Simulation summary

Y6ZnSe5 (C2/m), (010) surface, 12.1 Å film / r²SCAN+SOC / D(E) averaged from about 0.2 eV below to about 0.2 eV above EF: 0.433 states/eV per atom
NaLiAl2Se4 (I-4) / rSCAN / ΔHf: -1.23 eV atom⁻¹
Ru3Sn7 (Im-3m), Pd substituting for Ru, 1 in 12 / DFT-r2SCAN / energy of substitution: -0.75 eV
(11-20)-oriented rhombohedral ZrNaS₂ surface (No. 166), film thickness 9.1 Å / DFT-r2SCAN / work function Φ: 3.11 eV
monoclinic Hg₃STe₂ (No. 5), Se at the S position, 25% Se doping / TASK / computed largest gap near EF: 1.668 eV / computed gap between the highest occupied and lowest unoccupied levels: 1.668 eV
trigonal Ga₂Mg₂S₂Se₃ (No. 164), two-dimensional crystal, thickness of 2 layers / r²SCAN+D3(BJ) / direction-averaged hole mass mh (harmonic mean): 0.401 m_0
trigonal ZrHfO (No. 156) / DFT-r2SCAN / lattice constant a: 3.235 angstrom / unit-cell parameter c: 5.192 angstrom / mass density: 10.08 g/cc / mean nearest-neighbour distance: 2.310 angstrom / Hf–neighbour distance averaged over the 3 closest atoms: 2.297 angstrom
rhombohedral CdPbSe₂ (No. 160), neutral Pb vacancy defect, 28-atom cell, chemical potentials of the pure elements / MACE-MPA-0 (machine-learned potential) (remark: doubtful: it includes the strain energy of another functional's geometry) / formation energy E_f: 1.19 eV
monoclinic Ba₄SbI₅ (No. 12) / HSE12 / computed Eg (direct): 2.266 eV
(100)-oriented tetragonal ordered PbS₀.₅Se₀.₅ surface (No. 129), film thickness 13.0 Å / r²SCAN+SOC / specific surface energy: 0.23 J m-2
tetragonal PdPt₄Fe₅ (No. 123) / PET-OMat-S (machine-learned potential) / bulk modulus B0: 167 GPa
hexagonal GaInS₃ (No. 169), Sn at the In position, 1 out of 6 / DFT-HSE06 / computed largest gap near EF: 1.492 eV / computed gap between the highest occupied and lowest unoccupied levels: 0.668 eV / net μ_spin per cell: 1 Bohr magnetons / largest local spin magnetic moment μ_spin: 0.243 Bohr magnetons; vs experimental value: undoped GaInS3 (P61): band gap = 2.73 eV (imaging spectroscopic ellipsometry)
ZrSnTe4 (Cmc21), sheet, 2 layers / HSE06+D3(BJ) / computed Eg (direct): 1.000 eV
triclinic Au₂SnF₈ (No. 2), two-dimensional crystal, thickness of 2 layers / r²SCAN+D3(BJ) / mean nearest-neighbour distance: 1.938 angstrom / thickness between the outermost atoms: 7.482 angstrom / average interlayer spacing: 4.355 angstrom
(110)-oriented tetragonal Cr₃Si₄ surface (No. 139), film thickness 8.5 Å / DFT (LDA) (remark: doubtful: it includes the strain energy of another functional's geometry) / specific surface energy: 2.16 J m-2
rhombohedral Mo₆Ta (No. 148) / DFT-r2SCAN / average volume per atom: 15.9 Å^3/atom
CuAl₂, slab model of the (010) surface, slab thickness ca. 8 Å, Miller indices {110} referred to the underlying cubic lattice / DFT-r2SCAN (remark: doubtful) / D(E) averaged from about 0.2 eV below to about 0.2 eV above EF: 0.269 states/eV per atom
BaH2Cu3V2O10 (C2/m), neutral V-on-Cu antisite (2-fold site), 36-atom cell / DFT-HSE06 (remark: not the ground state) / computed gap between the highest occupied and lowest unoccupied levels: 0.000 eV / net μ_spin per cell: 6 Bohr magnetons
Ru7Co (P-6m2), (11-20) surface, 5.4 Å film / DFT (LDA) / computed Eg: 0.00 eV
tetragonal Pt₅Fe₄ (No. 139) / MEAM (force field) (remark: without LO-TO splitting) / ω_max(Γ): 211 cm-1
trigonal PtZrSe₂Te₂ (No. 164), Cr at the Pt position, 1 out of 4 / PBEsol+DMFT / largest long-lived d-shell local moment in the paramagnetic state: 3.224 Bohr magnetons / largest instantaneous d-electron local moment: 3.455 Bohr magnetons
Mn2CoNi3Au2N (Fmm2) / SevenNet-l3i5 (machine-learned potential) (remark: doubtful: it relaxed to a cell whose proportions differ from the given one's by over 8%) / average volume per atom: 12.5 Å^3/atom
MgRuO4 (Pnc2), neutral Ru-on-Mg antisite, 24-atom cell, from the pure elements / DFT-PBEsol / formation energy E_f: 2.03 eV
monoclinic ReTa₂S₅Se (No. 8), neutral S-on-Se antisite defect, 36-atom supercell / HSE06+D3(BJ) / D(E) averaged from about 0.4 eV below to about 0.4 eV above EF: 0.318 states/eV per atom